| compound | space group | case | functional | remark | result | observed |
|---|---|---|---|---|---|---|
| tetragonal NaMnBi | P4/nmm | - | PBEsol+DMFT | - | largest screened d-shell local moment in the paramagnetic phase 4.644 Bohr magnetons; maximum equal-time d-shell moment 4.684 Bohr magnetons | - |
| tetragonal Rb₂TeAt₆ | I4/m | - | PBEsol | doubtful | orientationally averaged effective hole mass (harmonic average) 0.454 m0 | - |
| D019 Fe₃Sn | P6₃/mmc | - | GAM | - | electronic density of states near the Fermi level (within about 0.4 eV) 0.740 states/eV per atom; spin polarization ratio near the Fermi energy -57.79 %; highest spin magnetic moment among all atomic sites 2.753 Bohr magnetons | ordered moment 2.27 μB (single crystal, for Fe, 2 K, SQUID saturation magnetisation per Fe) |
| orthorhombic Ba₂Pd₄As₃Bi | C222 | Pd-site Cu (Cu_Pd) (site 2 of 3), 1 in every 12 substituted | HSE06 | - | electronic density of states near the Fermi level (within about 0.4 eV) 0.415 states/eV per atom | - |
| Sc₄FeGa | - | (010)-oriented film, ~12 Å thick, indexed on the ordered crystal's axes | PBEsol | - | electronic density of states near the Fermi level (within about 0.2 eV) 1.027 states/eV per atom | - |
| monoclinic ScIBr | P2₁/m | - | rVV10 | - | theoretical energy gap 0.00 eV | - |
| monoclinic Rb₂TaF₂Br₄ | C2/m | - | PBEsol | - | electronic density of states near the Fermi level (within about 0.4 eV) 0.310 states/eV per atom | - |
| monoclinic Rb₂KYF₆ | - | neutral Xe interstitial (Xeᵢ), 40-atom cell, μ_i = μ_i(pure element) | SevenNet-0 (machine-learned potential) | - | energy of formation 2.70 eV | - |
| rock-salt BaO | Fm3̄m | O-site As (As_O), 1 in every 16 substituted | vdW-DF-cx | - | net spin magnetisation per cell 0.999 Bohr magnetons; highest spin magnetic moment among all atomic sites 0.297 Bohr magnetons | - |
| tetragonal PtAu₂Zn | P4mm | Zn-site Al (Al_Zn), 12.5% Al-doped | BEEF-vdW | - | electronic density of states near the Fermi level (within about 0.4 eV) 0.320 states/eV per atom | - |
| tetragonal BaMg₂Si₂ | I4/mmm | (100) surface plane, 11.5 Å thick film | MACE-MPA-0 (machine-learned potential) | - | surface energy γ 0.83 J/m^2 | - |
| tetragonal NbAlC | P4/nmm | neutral Al-site vacancy (V_Al), 48-site supercell | PBEsol | - | electronic density of states near the Fermi level (within about 0.4 eV) 0.427 states/eV per atom | - |